| Formula | Symmetry | System | Theory | Remark | Result | observed |
|---|---|---|---|---|---|---|
| K2PtCl6-type Rb₂TiCl₆ | - | - | r2SCAN | - | lattice constant a 9.980 Å; density 2.883 g/cm³; mean distance to the nearest neighbour 2.613 Å | a = 9.94 Å (K2PtCl6 type (J1_1)), density = 2.92 g/cm³ (298 K) |
| A15 V3Sb | Pm-3n | - | r2SCAN | doubtful | density of states within about 0.2 eV of the Fermi level 0.489 states/eV per atom | - |
| CaSi2 | Fm-3m | - | MACE-MPA-0 (machine-learned potential) | - | formation energy 0.5 eV/atom | CaSi2 (R-3m): formation enthalpy = -151.04 kJ/mol |
| niccolite (NiAs) | - | -1% biaxial strain in the (0001) plane | PBEsol | - | volume 14 Å³/atom | unstrained NiAs (P63/mmc): volume = 14.07 Å³/atom (diffraction) |
| CoCuAl2 | Fm-3m | - | EAM (force field) | - | bulk modulus 81 GPa | - |
| MoRu3 | P-6m2 | - | LDA | - | density of states within about 0.2 eV of the Fermi level 0.918 states/eV per atom; mean Fermi velocity 4.928 10⁵ m/s | - |
| GaBSb2 | P-4m2 | - | PET-OMAD-S (machine-learned potential) | without LO-TO splitting | highest zone-center phonon frequency 516 cm-1 | - |
| Na₂Te | Fm3̄m, cubic | -3% uniaxial strain along [001] | r2SCAN | - | theoretical band gap 2.7 eV | - |
| LuNi₂ Laves phase | Fd3̄m, cubic | - | PBE | - | theoretical band gap 0.0 eV | - |
| C15 CaIr₂ | - | - | optB86b-vdW | - | density of states within about 0.2 eV of the Fermi level 0.977 states/eV per atom | - |
| NiCuAl | Imm2, orthorhombic | - | r2SCAN | doubtful: it includes the strain energy of another functional's geometry | formation energy -0.4 eV/atom | - |
| xenotime YPO₄ | - | - | PBEsol | - | elastic constant C44 74.14 GPa; Poisson's ratio (Hill average) 0.310; longitudinal speed of sound in a polycrystal 7.351 km/s; transverse speed of sound in a polycrystal 3.860 km/s; elastic Debye temperature 563.6 K | - |
| CsCl-type LiAg | Pm-3m | +1% biaxial strain in the (110) plane | LDA | - | density of states within about 0.2 eV of the Fermi level 0.294 states/eV per atom; mean Fermi velocity 10.14 10⁵ m/s; Drude plasma energy (mean over directions) 7.877 eV; resistivity times mean free path, ρλ (mean over directions) 8.918 10⁻¹⁶ Ω m²; energy relative to the unstrained cell 0.573 meV/atom; mean in-plane stress, positive in tension 0.804 GPa | - |
| L12 Pd₃Pt | Pm3̄m, cubic | - | PET-OMAD-S (machine-learned potential) | - | shear modulus (Hill average) 50.94 GPa; Young's modulus (Hill average) 141.9 GPa; highest zone-centre vibration of the computed cell 226.9 cm⁻¹; energy of mixing from Pd and Pt in the Fm-3m structure -30.04 meV/atom; Poisson's ratio (Hill average) 0.393; longitudinal speed of sound in a polycrystal 4.442 km/s | - |
| MgZnSe₂ | P3m1, trigonal | - | PBEsol | - | formation energy -0.9 eV/atom | - |
| otavite (CdCO₃) | R3̄c, rhombohedral | - | r2SCAN | - | formation energy -1.5 eV/atom | formation enthalpy = -747 kJ/mol (G0_1, 298 K) |